First-principles data

Crystal; Symmetry; Case; Theory; Remark; Result; experimental value
rhombohedral La2NiMnO6; R-3; -; DFT-HSE06; -; net spin moment 0.50 μ_B/atom; La2NiMnO6 (P21/c): net moment 0.495 μB/atom (roughly, at 5 K, from the saturation magnetisation, on a polycrystal)
ZnAlSbS; R3m; (11-20) surface; DFT-r2SCAN; -; surface formation energy 0.36 J/m2; -
CoAl31Bi16Sb16; C2; -; r2SCAN+rVV10; -; average volume per atom 30.3 Å^3/atom; -
Ag1 Cu7 Ga8 O16; P1; -; DFT-r2SCAN; -; "density ρ 5.77 g/cc; ΔE vs. competing phases 171 meV/atom; atomisation energy per atom 4.41 eV atom⁻¹"; -
Hg3 Mg1 Se4; P-43m; H(i) defect; a hydrogen-like model (on r2SCAN+rVV10's band mass); a hydrogen-like estimate; "ionization energy of the deepest defect level, measured from the nearer band edge 0.00 eV; donor transition level below the conduction band minimum 0.00 eV"; -
Sc7NbB24O48; P1; -; DFT-r2SCAN; the magnetic order is undecided; "maximum local magnetic moment 0.99 μB; μ_0M 0.03 T; magnetic energy difference ΔE = E_other − E_FM (lowest-energy other order) 0.0 meV per magnetic atom"; -
Ba15 Hf16 Mn1 O48; I4mm; -; DFT-PBEsol; -; average volume per atom 14.4 Å^3/atom; -
Y2Ni2In; Cmmm; -; DFT-PBEsol; -; bulk elastic modulus 87 GPa; -
Cs1 O2 Sb1; C2/c; -; HSE06 with spin-orbit coupling; -; theoretical electronic band gap 3.41 eV; -
defect chalcopyrite MgGa2Se4; -; -; r2SCAN+rVV10; -; "elastic shear modulus 22 GPa; Young's modulus E 55 GPa"; -
NbGaSi; Cmcm; (010) surface; the study of adsorption in HSE06+D4 (starting from r2SCAN's structures); -; HSE06-D4 E_ad of O -0.23 eV; -
N1 Ta2; P4/nmm; -; DFT-r2SCAN; -; net spin moment 0.00 μ_B/atom; -
B2 Cu1 Nb5; I4/mcm; -; DFT-r2SCAN; -; net spin moment 0.00 μ_B/atom; -
Sr2BiSbO6; R-3; (11-20) surface, on: anion; DFT-r2SCAN; -; ΔE_H* (anion site) -0.14 eV; -
Nb1 O4 Sr2; Cmce; -; DFT-r2SCAN; -; net spin moment 0.00 μ_B/atom; -
Mg1 N3 Ta2; P6_3/mcm; -; DFT-r2SCAN; -; net spin moment 0.00 μ_B/atom; -
EuGaSn; P63/mmc; -; DFT-r2SCAN; the magnetic order is undecided; net spin moment 0.00 μ_B/atom; -
cinnabar-type HgSe; -; Cu(Hg) defect; the study of a defect (r2SCAN+rVV10, against HSE06's band edges, with one trapped carrier's self-interaction removed); -; energy of formation of the defect with the Fermi energy at the gap centre, in the growth limit that favours it 0.56 eV; -
Li1 N1 Sr1; Pnma; -; DFT-r2SCAN; -; formation enthalpy -0.61 eV atom⁻¹; -
LaScIr; P4/nmm; -; DFT-r2SCAN; -; theoretical electronic band gap 0.00 eV; -
In2 Rh2 Th1; Cmc2_1; -; DFT-r2SCAN; -; "surface energy of the most stable facet and termination 0.97 J/m2; electron work function for the energetically most favorable surface orientation and termination 3.90 eV"; -
Bi1 O3 Tm1; R3c; -; DD-RSH-CAM; 4f levels left out; theoretical DD-RSH-CAM direct–fundamental gap difference E_g,dir − E_g 0.16 eV; -
S3 Sb16 Se21; P-1; Ag(Sb) defect; r2SCAN+rVV10, against HSE06's band edges; -; "donor transition level below the conduction band minimum 1.00 eV; acceptor ionisation energy (E_A − E_V) 0.47 eV; ionization energy of the deepest defect level, measured from the nearer band edge 0.50 eV"; -
Na1 Pt2 Te3; P-3m1; -; r2SCAN+rVV10; -; "elastic shear modulus 17 GPa; Young's modulus E 44 GPa"; -
layered perovskite Sr2Nb2O7; Cmc2_1; -; DD-r2SCANH with spin-orbit coupling; -; theoretical electronic band gap 5.10 eV; band gap 3.9 eV (layered perovskite)
B1 YN; -; -; DFT-HSE06; -; theoretical electronic band gap 1.10 eV; band gap 1.5 eV
Ba17 Cr12 Ga1 S36; P1; (2-10) surface; DFT-r2SCAN; -; surface formation energy 0.57 J/m2; -
B1 Cd2 Rh2; Cmcm; -; r2SCANh; -; formation enthalpy -0.39 eV atom⁻¹; -
As2 Gd1 Li3; P-3m1; (01-11) surface; DFT-r2SCAN; -; surface formation energy 0.67 J/m2; -
chalcopyrite MgSnP2; -; -; DFT-r2SCAN; -; "hydrogenic donor binding energy 21.6 meV; hydrogenic donor radius 31.3 Å; total (electronic + ionic) dielectric constant ε_0 for screening of a point charge 10.6"; -
Be5 Ti4 Zr1; P4/mmm; -; DFT-r2SCAN; -; "elastic shear modulus 80 GPa; Young's modulus E 197 GPa"; -
Ir1 O5 Sr2; Pnma; -; DFT-r2SCAN; -; "elastic shear modulus 56 GPa; Young's modulus E 142 GPa"; -